Crystal; Space group; System; Theory; Remark; Result; experiment
SrBr₂; P4₂/mnm; -; AM05; -; mean atomic volume 39.5 Å³ per atom; SrBr2 (P4/n): volume 32.22 Å³/atom (diffraction)
MoNbSe4; Cmmm; -; SevenNet-l3i5 (machine-learned potential); without LO-TO splitting; highest phonon wavenumber at q = 0 (without LO–TO splitting) 260 cm^-1; -
TiSnBa₂O₆; P4/mmm; biaxially strained by -0.5% in the (110) plane; DFT (PBEsol); doubtful; harmonic average of the effective mass of holes over crystal directions 1.137 m₀; -
rhombohedral Al₄C₃; -; +1.2% [1-100] uniaxial strain; DFT (PBE); -; "harmonic average of the effective mass of holes over crystal directions 0.699 m₀; energy relative to the unstrained structure 1.397 meV atom⁻¹; uniaxial stress (+ tensile, − compressive) 3.217 GPa"; -
TiSiC2; P3m1; -2.4% uniaxial strain along [11-20], other dimensions held; DFT (PBEsol); -; "energy relative to the unstrained structure 8.026 meV atom⁻¹; uniaxial stress (+ tensile, − compressive) -8.719 GPa"; -
WCoP; Pnma; at a pressure of 12 GPa; DFT (LDA); -; mean atomic volume 11.3 Å³ per atom; -
TaAlSe₄; P2/m; -; PBE+D3(BJ); -; D(E) averaged from about 0.2 eV below to about 0.2 eV above EF 0.229 states/eV per atom; -
rutile SnO2; P42/mnm; -1% biaxial strain in the (110) plane; DFT (LDA); without LO-TO splitting; highest phonon wavenumber at q = 0 (without LO–TO splitting) 768 cm^-1; unstrained SnO2 (rutile, P42/mnm): highest zone-centre phonon 779.5 cm⁻¹ (powder, 80 K, Raman spectroscopy)
WGa₃In₃O₁₂; R3; biaxially strained by -1% in the (0001) plane; r2SCAN+rVV10; -; mean atomic volume 11.1 Å³ per atom; -
NiRu; P4/mmm; -; DFT (PBE); -; mean atomic volume 12.5 Å³ per atom; -
Sn₂K₂PSb; P3m1; -; PW91; doubtful: the gap is so narrow that the bands may be inverted; me* 0.47 m₀; -
ordered Sc₀.₅In₀.₅N; C2/m; uniaxial [001] strain of +1.6%, laterally clamped; SevenNet-l3i5+D3(BJ) (machine-learned potential); -; "energy relative to the unstrained structure 2.795 meV atom⁻¹; uniaxial stress (+ tensile, − compressive) 4.613 GPa"; -